Calculated properties

Formula & Space group & Case & experimental value & Functional & Cell volume per atom [Å³ per atom] \\
\hline
Co4NiPt4Cu & Cm & at 6 GPa & - & PBEsol & 12.3 \\
BeZnSeTe & I-4m2 & - & - & r2SCAN & 22.7 \\
Pb3SnS4 & Cmmm & under 4.5 GPa pressure & - & PBEsol & 23.6 \\
Sc5AgS8 & F-43m & (111)-plane biaxial strain: -1% & - & r2SCAN & 21.9 \\
HgPbF6 & R-3 & - & - & r²SCAN+rVV10 & 15.3 \\
1T'-TaTe2 & - & (100)-plane biaxial strain: +3% & unstrained TaTe2 (C2/m): volume 26.32 Å³/atom (diffraction) & r²SCAN+D3(BJ) & 27.3 \\
NbIrSi & P-62m & - & NbIrSi (Pnma): volume 14.76 Å³/atom (diffraction) & PBEsol & 14.7 \\
ordered Mg0.25Hg0.5Zn0.25S & R3m & - & - & PBEsol & 23.1 \\
HfTaW2C4 & C2/m & (001)-plane biaxial strain: +1.6% & - & PET-OMat-S (machine-learned potential) & 11.4 \\
Ta3Ir4Co & P4/mmm & - & - & SOGGA & 14.7 \\
MnFe3PtNi & Pmm2 & under 7.5 GPa pressure & - & PET-OMat-S (machine-learned potential) & 11.2 \\
Zn5HgSe3Te3 & P3m1 & - & - & MACE-MPA-0 (machine-learned potential) & 27.9 \\
SrMg2Hg2 & I4/mmm & (100)-plane biaxial strain: +0.8% & - & MACE-MPA-0 (machine-learned potential) & 27.0 \\
NiAgGe2 & P21/m & - & - & PBEsol & 15.4 \\
Sc2SbSe & R-3m & -3.6% biaxial strain in the (11-20) plane & - & r2SCAN & 21.8 \\
Ru4Cu3Ag2 & Imm2 & under 8 GPa pressure & - & PBEsol & 13.0 \\
CoNiP & P4/nmm & -1.5% biaxial strain in the (100) plane & - & MACE-MPA-0 (machine-learned potential) & 10.7 \\
Zn4Cu3 & I4/mmm & - & - & PBEsol & 12.6 \\
GeBi2S2Te2 & Pmm2 & under 2 GPa pressure & - & PET-OMat-S (machine-learned potential) & 28.7 \\
MnRu3 & Pmmn & (001)-plane biaxial strain: +1.2% & - & PET-OMat-S (machine-learned potential) & 13.4 \\
Cu2ZnSiS2Te2 & C2 & - & - & PBEsol & 21.4 \\
ordered GaO3Br0.5Cl0.5 & R3m & - & - & PBEsol & 16.5 \\
BiVSe4 & C2/m & - & - & rev-vdW-DF2 & 24.1 \\
Sc3In5 & Cmmm & - & - & r2SCAN & 22.5 \\